Computed values

| Formula | Space group | Case | Method | Result | experimental value |
|---|---|---|---|---|---|
| Zr5Sn3Si | P63/mcm | Ga substituting for Si, 1 in 4 | r2SCAN | density of states within about 0.4 eV of the Fermi level 0.570 states/eV per atom | - |
| rhombohedral Y₈Si₃Te₄Se | #166 | neutral point defect Cᵢ, 32 atoms/cell | HSE06 | density of states within about 0.4 eV of the Fermi level 0.241 states/eV per atom | - |
| rhombohedral In₅AsSb₄ (112̄0) | #166 | 4.2 Å thick layer | PBEsol | mean distance to the nearest neighbour 2.844 Å; distance between the film's outermost nuclei 3.470 Å; shortest distance between two atoms 2.694 Å | - |
| TlSbF6 | C2/m | (100) surface, 11.4 Å film | PBEsol | mean distance to the nearest neighbour 2.009 Å; distance between the film's outermost nuclei 11.48 Å; shortest distance between two atoms 1.883 Å | - |
| cubic Ti₆CSb₂ (101) | #225 | 9.6 Å thick layer | r2SCAN | density of states within about 0.2 eV of the Fermi level 1.098 states/eV per atom | - |
| tetragonal BaMgAu (100) | #129 | 13.4 Å thick layer | r2SCAN | work function 2.80 eV | - |
| ZrO2 | C2/m | (010) surface, 10.4 Å film | r2SCAN | calculated smallest direct gap 3.823 eV | bulk ZrO2 (monoclinic, P21/c): smallest direct gap = 5.3 eV (electron energy loss spectroscopy) |
| tetragonal VNbO₄ | #119 | point defect Sn_Nb, 11.1% Sn-doped | r2SCAN | density of states within about 0.4 eV of the Fermi level 0.319 states/eV per atom; spin polarisation near the Fermi level 93.20 %; net spin moment of the cell 16.99 μB; largest spin moment on one atom 1.589 μB | - |